Simulation summary

[r2SCAN] CuAlBr4 (space group I-4), on the lattice of CuGaBr4: calculated direct band gap = 2.914 eV [lab value: unstrained CuAlBr4 (P-42c): optical gap = 4.39 eV (powder, diffuse reflectance onset)]
[rVV10] triclinic C10H6S2 (space group P-1, No. 2): calculated direct band gap = 2.342 eV
[HSE06+D3] tetragonal carbon dioxide (space group P4_2/mnm, No. 136): calculated direct band gap = 8.741 eV, Hill-averaged shear modulus GH = 2.81 GPa, Hill-averaged Young's modulus = 7.28 GPa, C11 = 6.11 GPa, C12 = 5.35 GPa, C13 = 5.43 GPa [lab value: CO2 (solid, Pa-3): Young's modulus = 13.12 GPa (80 K)]
[LDA+U] monoclinic Hg1 Mg2 Se2 Te1 (space group Cm, No. 8): calculated direct band gap = 0.984 eV
[evGW0@PBEsol] Mg2Zn3Se3Te2 (space group R3m), at 1 GPa: calculated direct band gap = 1.686 eV
[r2SCAN] tetragonal ordered CaZr0.5Ti0.5N2 (space group P4mm, No. 99): calculated direct band gap = 1.420 eV
[HSE06] Cd1 O6 Pb5, free-standing 2D crystal: calculated direct band gap = 3.186 eV
[r2SCAN0] orthorhombic Ag1 Au1 Ga2 S4 (space group P222_1, No. 17): calculated direct band gap = 2.387 eV
[HSE06] monoclinic Al2 Ga3 N2 P3 (space group Cm, No. 8): calculated direct band gap = 0.927 eV
[HSE06] rhombohedral In7 Te10 (space group R32, No. 155), (0001) biaxial strain, ε = +0.75%: calculated direct band gap = 1.763 eV
[HSE06] hexagonal copper cyanide (space group P6mm, No. 183), +2.4% biaxial (11-20) strain at constant perpendicular cell length: calculated direct band gap = 3.671 eV, hole eff. mass (directional harmonic avg.) = 2.216 m0
[PBEsol] tetragonal Cu2 O4 Sr1 (space group I4_1/a, No. 88), [110]–[001] shear strain: +1.2%: calculated direct band gap = 0.731 eV
[HSEsol] ordered PbS0.5Se0.5, free-standing 2D crystal: calculated direct band gap = 1.825 eV
[r2SCAN+rVV10] monoclinic B1 F2 (space group P2_1/c, No. 14): calculated direct band gap = 5.562 eV
[SOGGA11] orthorhombic ordered Ga0.5Al0.5As (space group Pmm2, No. 25): calculated direct band gap = 0.933 eV
[PBEsol+D3] tetragonal ordered AgAl0.5Ga0.5Se2 (space group I-4, No. 82): calculated direct band gap = 0.883 eV
[DD-RSH-CAM] monoclinic Br2 Cl1 Cs4 H1 (space group P2/m, No. 10): calculated direct band gap = 6.109 eV
[LAK] monoclinic Cd3 I3 Sb1 (space group Pm, No. 6): calculated direct band gap = 1.204 eV
[r2SCAN] H6InGaN2F6 (space group Cm), -1% biaxial strain in the (001) plane: calculated direct band gap = 5.630 eV
[DD-RSH-CAM] SbH3 (space group Ama2): calculated direct band gap = 5.031 eV
[B1WC] hexagonal K2 Na1 P1 (space group P6_3/mmc, No. 194): calculated direct band gap = 1.196 eV
[MS1] monoclinic Ba2 Se3 Si1 Te1 (space group P2_1/m, No. 11): calculated direct band gap = 2.421 eV
[GW (G₀W₀@PBEsol)] Ca2SnGeO6 (space group I4/m), on the lattice of Ca2TiGeO6: calculated direct band gap = 4.904 eV, median energy of optical excitations = 11.89 eV
[r2SCAN] tetragonal Cs3 F1 O4 Se1 (space group I4/mcm, No. 140): calculated direct band gap = 4.938 eV
[PBEsol] SiBr4 (space group I-43m): calculated direct band gap = 4.224 eV
[HSE06+D3(BJ)] triclinic C7H5Cl2NO2 (space group P-1, No. 2): calculated direct band gap = 3.850 eV
[RS-DDH] trigonal Al3 O14 Sb1 Si2 Sr3 (space group P321, No. 150): calculated direct band gap = 7.515 eV
[PBEsol] trigonal ordered MgS0.5Se0.25Te0.25 (space group P3m1, No. 156), (0001) biaxial strain, ε = -1%: calculated direct band gap = 1.281 eV
[PBEsol] tetragonal Cs1 Na2 P1 Se4 (space group I-42m, No. 121): calculated direct band gap = 1.685 eV
[HSE06] rhombohedral As1 K1 Li1 Tl1 (space group R3m, No. 160): calculated direct band gap = 1.256 eV
[r2SCAN+D4] monoclinic Cd1 Li4 N2 (space group C2/m, No. 12), (0001) biaxial strain, ε = +1.2%: calculated direct band gap = 1.772 eV
[LDA] cubic Cs1 N2 V1 (space group Fd-3m, No. 227), uniaxially strained by -1% along [110]: calculated direct band gap = 0.535 eV